Calculated properties

Crystal & Space group & Case & Functional & Remark & Result & measured \\
\hline
Br1 I2 La1 & Cmcm, no. 63 & biaxially strained by -1.5% in the (010) plane & HSE06+D3 & - & a 4.279 Å; lattice constant b 14.28 Å; lattice constant c 9.791 Å; density 5.247 g/cc; mean nearest-neighbor separation 3.114 Å; shortest bond length from I to its first coordination sphere 3.284 Å & - \\
In5PN2Sb2 & C2/m & - & DFT (r2SCAN) & doubtful: it relaxed to a cell whose proportions differ from the given one's by over 8% & V/N 20 Å³ per atom & - \\
LiBrF4 & I-4 & - & DFT (r2SCAN) & without LO-TO splitting & highest phonon wavenumber at q = 0 (without LO–TO splitting) 529 cm^-1 & - \\
Mg1 Te4 Zn3 & P3m1, no. 156 & - & DFT (PBEsol) & - & ΔH$_{f}$ -0.5 eV per atom & - \\
Al1 Cd4 Zn2 & I4/mmm, no. 139 & in the unit cell of Au$_{4}$Zn$_{2}$Al & mBEEF & - & density of states within about 0.2 eV of the Fermi energy 0.300 states/eV per atom & - \\
As1 Ge1 Rb1 & P3m1, no. 156 & - & SCAN+rVV10 & doubtful: the gap is so narrow that the bands may be inverted & directionally averaged hole effective mass (harmonic mean) 0.228 m_e & - \\
Ca2RhNiZn & Imm2 & at 6 GPa & DFT (PBEsol) & - & lowest optical-branch frequency at the BZ center (negative for an imaginary mode) 115.5 cm^-1 & - \\
S2 V1 & R3m, no. 160 & - & r²SCAN+D3(BJ) & - & lowest optical-branch frequency at the BZ center (negative for an imaginary mode) 216.7 cm^-1 & - \\
Sr6N2BiSb & Fm-3m & - & DFT (LDA) & doubtful: the gap is so narrow that the bands may be crossed or inverted & calculated energy gap 0.1 eV & - \\
Ba2 Cu1 Ga2 Zn1 & P$\bar{6}$m2, no. 187 & - & DFT (r2SCAN) & - & density of states within about 0.2 eV of the Fermi energy 0.930 states/eV per atom; Drude plasma energy ħω_p averaged over directions 4.092 eV; ab-plane unscreened plasma frequency 4.867 eV; direction-averaged ρλ 15.50 10⁻¹⁶ Ω m²; bulk resistivity × MFP, basal plane 11.66 10⁻¹⁶ Ω m² & - \\
Mg1 Te1 & Fm$\bar{3}$m, no. 225 & biaxially strained by +1% in the (001) plane & DFT (r2SCAN) & - & calculated direct band gap 2.717 eV & unstrained Mg1 Te1 (F-43m): band gap = 3.5 eV (quoted in the Experimental column of Table 1) \\
Cu2 Pt3 & R$\bar{3}$m, no. 166 & - & optB86b-vdW & - & density of states within about 0.2 eV of the Fermi energy 0.858 states/eV per atom & - \\
Ga2 Se1 Si1 & I$\bar{4}$2d, no. 122 & - & SevenNet-l3i5 (machine-learned potential) & - & lowest optical-branch frequency at the BZ center (negative for an imaginary mode) 67.39 cm^-1 & - \\
Al1 As2 B4 Sb3 & Imm2, no. 44 & under uniaxial strain of +0.75% in the [001] direction & SCAN+rVV10 & - & density of states within about 0.2 eV of the Fermi energy 0.064 states/eV per atom & - \\
DySBr & Pmmn & - & rVV10 & - & V/N 29 Å³ per atom & - \\
Ba1 N1 Nd1 & P4/nmm, no. 129 & - & DFT (PBEsol) & - & a 4.382 Å; lattice constant c 8.681 Å; density 5.889 g/cc; mean nearest-neighbor separation 2.754 Å; average distance from Nd to its 4 nearest neighbors 2.342 Å & - \\
C1 Hf1 In1 Ti2 & P4/mmm, no. 123 & - & DFT (r2SCAN) & - & density 8.214 g/cc; mean nearest-neighbor separation 2.327 Å; a 4.258 Å; lattice constant c 4.471 Å; average of the 2 shortest interatomic distances from the Hf site 2.236 Å & - \\
Y6CrIn2N3 & C2/m & - & DFT (PBEsol) & - & V/N 20 Å³ per atom & - \\
ceria (CeO$_{2}$) & - & biaxially strained by +1% in the (001) plane & PET-OMat-S+D3(BJ) (machine-learned potential) & - & directionally averaged lattice thermal conductivity κ$_{L}$ at 300 K 11.89 W/m·K; in-plane (⊥ c) lattice thermal conductivity at 300 K 11.42 W/m·K; c-axis lattice thermal conductivity at 300 K 12.84 W/m·K; lattice thermal conductivity (κ$_{xx}$ + κ$_{yy}$ + κ$_{zz}$)/3 at 300 K with one isotope per element 11.91 W/m·K & unstrained CeO2 (Fm-3m): thermal conductivity = 11.5 W/(m K) (ceramic, 311 K, bulk density 6.20 g/cm3, not fully dense), thermal conductivity = 12.1 W/(m K) (typical insulator ceramic); unstrained CeO2 (fluorite, Fm-3m): thermal conductivity = 12 W/(m K) \\
Co6 Ge3 Ti2 Zr1 & Immm, no. 71 & - & DFT (LDA) & doubtful: it includes the strain energy of another functional's geometry & ΔH$_{f}$ -0.5 eV per atom & - \\
NbRu3B & Pm-3m & - & DFT (r2SCAN) & - & ΔH$_{f}$ -0.3 eV per atom & - \\
Rb4SSe & P4/mmm & +1% biaxial strain in the (001) plane, other dimensions held & HSE03+SOC & - & lowest optical-branch frequency at the BZ center (negative for an imaginary mode) 43.44 cm^-1 & - \\
Ba2 Cu2 S1 Se1 Te1 & Cm, no. 8 & - & DFT (r2SCAN) & - & lowest optical-branch frequency at the BZ center (negative for an imaginary mode) 42.62 cm^-1 & - \\
Ba1 Cd1 La2 O5 & Immm, no. 71 & - & r²SCAN+D3(BJ)-ATM & - & V/N 17 Å³ per atom & - \\
BaCoCu2O4 & P4/mmm & - & optB86b-vdW & doubtful: it includes the strain energy of another functional's geometry & ΔH$_{f}$ -1.3 eV per atom & - \\
Ba1 In2 Lu1 & P4/mmm, no. 123 & - & DFT (PBEsol) & - & bulk modulus B 43 GPa & - \\
Ba4 O1 Te3 & Pm$\bar{3}$m, no. 221 & - & DFT (r2SCAN) & without LO-TO splitting & highest phonon wavenumber at q = 0 (without LO–TO splitting) 130 cm^-1 & - \\
PdNiCuGa & I-4m2 & - & DFT (LDA) & - & calculated energy gap 0.0 eV & - \\
TiCuAl2 & R3m & - & hybrid DFT (HSE06) & - & calculated energy gap 0.0 eV & - \\
Ba2 Ir2 Zn1 & Immm, no. 71 & - & PET-OMat-S (machine-learned potential) & - & Voigt–Reuss–Hill shear modulus 23.48 GPa; polycrystalline Young's modulus (Hill) 62.55 GPa; ν$_{H}$ 0.332; longitudinal wave velocity of the polycrystalline aggregate 3.159 km s⁻¹; aggregate shear-wave velocity V$_{S}$ 1.584 km s⁻¹; Debye temperature Θ$_{D}$ from the average sound velocity 179.2 K & - \\
Ac1 Lu1 Te3 & Cmcm, no. 63 & - & hybrid DFT (HSE06) & - & ΔH$_{f}$ -1.7 eV per atom & - \\
As2 Co1 O6 & P$\bar{3}$1m, no. 162 & - & hybrid DFT (HSE06) & not the ground state & V/N 10 Å³ per atom & - \\